Simulation summary

Within r2SCAN+rVV10, YBiSe3 (space group R3m) is found to have an enthalpy of formation of -1.28 eV/atom.
Within DFT-PBE, CuNaCs2Cl4 (space group Fddd, no. 70) is found to have a calculated smallest valence-to-conduction band separation at the same k-point of 2.13 eV.
Experimentally, WO3 (P21/c) has a smallest direct gap of 3.5 eV (direct optical gap, photoelectrochemical). Within DFT-HSE06, WO3 (space group Ibam) is found to have a calculated smallest valence-to-conduction band separation at the same k-point of 2.45 eV.
Within DFT-r2SCAN, Na4Ca5Mn2Te9 (space group C2/m) is found to have a density of 4.21 g/cm^3 and an E_coh per atom of 3.48 eV/atom.
La6Ni4O13 (space group Amm2) was studied in r2SCAN+U, where its largest atomic magnetic moment equals 1.60 Bohr magnetons, its magnetization equals 0.00 T and its ferromagnetic stabilization energy relative to the lowest competing magnetic order equals -106 meV per magnetic atom.
Within r2SCAN+rVV10, CuCrBr5 (space group C2/m) is found to have a density of 4.76 g/cm^3 and an E_coh per atom of 2.95 eV/atom.
Within DFT-r2SCAN, AlCu4 (space group P2_13, no. 198) is found to have a volume of 12.2 Å³/atom.
Within DFT-r2SCAN, Lu3B16 (space group Amm2, no. 38) is found to have a magnetic moment per atom of 0.00 μB per atom.
Au3CsTe2 (space group P-3m1, no. 164) was studied in HSEsol, where its calculated smallest valence-to-conduction band separation at the same k-point equals 2.81 eV, its density equals 7.88 g/cm^3 and its E_compound − E_competing phases equals 5 meV atom⁻¹.
FeGe2S5 (space group C222_1, no. 20) was studied in DFT-r2SCAN, where its volume equals 22.1 Å³/atom.
VLiCl3 (space group P-31m, no. 162) was studied in r2SCAN+U, where its magnetic moment per atom equals 0.00 μB per atom.
Within DFT-r2SCAN, Bi2CuLa (space group P4/nmm, no. 129) is found to have a magnetic moment per atom of 0.00 μB per atom.
FeSeCl8 (space group Cm, no. 8) was studied in r2SCAN+rVV10, where its volume equals 25.7 Å³/atom.
Within DFT-PBE, Cs3SbSe4 (space group I-43m, no. 217) (ISPIN = 1) is found to have a calculated bandgap energy of 1.60 eV.
Within DFT-r2SCAN, calcium cyanamide (space group P3_121, no. 152) is found to have a magnetic moment per atom of 0.00 μB per atom.
RaLiSF (space group Cmcm, no. 63) was studied in DFT-r2SCAN, where its volume equals 20.7 Å³/atom.
Within DFT-r2SCAN, TcSc2O5 (space group Cmcm, no. 63) is found to have a largest atomic magnetic moment of 1.58 Bohr magnetons, a magnetization of 0.00 T and a ferromagnetic stabilization energy relative to the lowest competing magnetic order of -5 meV per magnetic atom.
Ba3S2 (space group Fddd, no. 70) was studied in r2SCAN+rVV10, where its calculated bandgap energy equals 0.00 eV.
Within r2SCAN+rVV10, Cs2MgC2O6 (space group R-3m, no. 166) is found to have a magnetic moment per atom of 0.00 μB per atom.
Tl2AgBSe4 (space group P-1) was studied in DFT-PBEsol, where its enthalpy of formation equals -0.17 eV/atom.
InOBr (space group Pmmn) was studied in DFT-PBE, where its volume equals 24.7 Å³/atom.
In the lab, PbK4O4 (P-1) shows a volume of 20.79 Å³/atom (diffraction). Within DFT-PBE, PbK4O4 (space group P-1, no. 2) is found to have a volume of 22.6 Å³/atom.
Within r2SCAN+U, CoFe3Al2O8 (space group Imm2) is found to have an enthalpy of formation of -2.22 eV/atom.
Within r2SCAN+rVV10, Ba2AsO (space group I4/m, no. 87) is found to have a density of 5.48 g/cm^3, an E_compound − E_competing phases of 8 meV atom⁻¹ and an E_coh per atom of 4.67 eV/atom.